First-principles data

At the r2SCAN level, a neutral Ga-on-Y antisite in YScGa (space group P4/nmm) (24-atom cell) shows an average outward movement of the atoms coordinating the defect site of -0.026 angstrom and a largest displacement of a host atom of 0.192 angstrom.
At the HSE06 level, the neutral Sc vacancy (13-fold site) in Sc3ZnN (space group Imma) (vs. pure elements, 30 atoms/cell) (remark: doubtful: it includes the strain energy of another functional's geometry) shows a defect formation enthalpy ΔH_f of 3.07 eV.
According to PBEsol, CrMnCoSi (110) (space group F-43m) (film thickness 4.0 Å) (remark: doubtful) has a work function φ of 4.73 eV.
At the r2SCAN level, Mg3SnSTe2Se (space group Cm) shows a computed E_gap of 0.70 eV.
At the HSE06 level, a neutral Cu interstitial in SrCuNiF6 (space group C2) (27-atom cell) shows a computed widest band gap in the vicinity of the Fermi level of 1.845 eV, a computed E_LUMO − E_HOMO of 0.245 eV, a total magnetic moment per cell of 8 μB and a largest local magnetic moment (spin contribution) of 1.788 μB.
Experimentally, SrFe2OSe2 (Pmmn) has an ordered moment of 3.46 μB (for Fe, 10 K, neutron powder diffraction). According to r2SCAN+rVV10, SrFe2OSe2 (space group Pmmn) (remark: not the ground state) has a largest local magnetic moment (spin contribution) of 3.318 μB.
According to Hartree-Fock, the neutral Rb vacancy in RbBC4N4 (space group I41/a) (40 atoms per supercell) has a total magnetic moment per cell of 1 μB and a largest local magnetic moment (spin contribution) of 0.279 μB.
At the rigid-ion Morse (force field) level, SrMgZn3O5 (space group Cm) (remark: doubtful: the cell and its end members may not have kept one structure) shows an alloy formation enthalpy from the C2/m parent compounds SrMg4O5 and SrZn4O5 of -4.503 meV/atom.
At the HSE06 level, Fe5Al3B2 (space group P4/mbm) (remark: doubtful) shows an enthalpy of formation of -0.02 eV/atom.
At the HSE06 level, Ta-site Ca in 211 MAX phase Ta2AlC (substitution level 1/16) shows a DOS near E_F (about ±0.4 eV) of 0.239 states/eV per atom.
According to N12, Pb4SnSe5 (110) (space group C2/m) (film thickness 8.1 Å) (remark: doubtful: it includes the strain energy of another functional's geometry) has a surface energy σ of 0.26 J/m2.
At the HISS level, LaAu4 (space group I4/mmm) shows a computed E_gap of 0.00 eV.